Calculated properties

Au incorporated on the Pt sublattice in Pt2Pu (Fd-3m, cubic) (1 in 16) was studied in PBEsol, where its lattice parameter a equals 7.618 Å, its average distance from the impurity site to the 6 nearest atoms equals 2.707 Å and its relative change in volume per atom equals 0.668 %.
Ta3NbRh12 (Im-3m) was studied in r2SCAN, where its ΔEf equals -0.62 eV atom⁻¹.
Within r2SCAN+SOC, PdRhLaP2(100) surface (P4/nmm, tetragonal) (4.2 Å film) is found to have a vacuum work function of 3.90 eV.
The (100) surface of TaNb3C2 (Pmn21) (4.6 Å film) was studied in r2SCAN, where its vacuum work function equals 3.58 eV.
In substituting for Cd (site 2 of 2) in Mg3Cd3Zn2Se8 (P-4) (1 in 6) was studied in LDA (remark: doubtful: it includes the strain energy of another functional's geometry), where its substitution energy equals 0.82 eV.
Within PBEsol, GeO2(100) surface (Pna21, orthorhombic) (5.2 Å film) is found to have a surface energy per unit area of 0.60 J/m^2.
Within HSE06, Zn5MgSe4Te2(10-10) surface (P31m, trigonal) (12.4 Å film) is found to have a VBM depth below vacuum of 6.21 eV.
Within LAK, TlK2Br3(001) surface (Immm, orthorhombic) (13.9 Å film) (remark: doubtful: it includes the strain energy of another functional's geometry) is found to have a surface energy per unit area of 0.29 J/m^2.
Within HSEsol, a two-dimensional (2D) nanosheet of PtS2 (R-3m, rhombohedral) (2 layers) is found to have a calculated direct gap Eg,dir of 2.352 eV and a direction-averaged hole mass mh (harmonic mean) of 0.956 mₑ.
Al6Au3Co (P3m1, trigonal) was studied in LDA (remark: doubtful: it includes the strain energy of another functional's geometry), where its ΔEf equals -0.47 eV atom⁻¹.
Within PET-OMAD-S (machine-learned potential), SrCa2Zn2Ga2 (R-3m) is found to have a lowest zone-center optical phonon frequency (negative if imaginary) of 56.82 cm-1.
CoFe6(001) surface (I4/mmm, tetragonal) (9.8 Å film) was studied in PET-OMat-S (machine-learned potential), where its surface energy per unit area equals 2.66 J/m^2.
Within HSE06, Mo4W4Nb3Ta3 (Cmmm, orthorhombic) is found to have a density of states within about 0.4 eV of the Fermi energy of 0.520 states/eV per atom and a mixing energy relative to Ta3W2Mo2 and Nb3W2Mo2 in the Fmmm structure of -1.132 meV atom⁻¹.
CmAs(001) surface (Fm-3m, cubic) (11.6 Å film) was studied in r2SCAN, where its surface energy per unit area equals 0.74 J/m^2.
AuYGe (Cmcm, orthorhombic) was studied in HSE06, where its calculated band gap Eg equals 0.00 eV. Measurements on AuYGe (P63mc) find a band gap of 0 eV (a metal, no gap).
Within HSE06, neutral interstitial O in CuPt5 (P4/mmm, tetragonal) (24-atom cell, Pt-rich) (remark: doubtful: it includes the strain energy of another functional's geometry) is found to have a formation energy of 2.10 eV.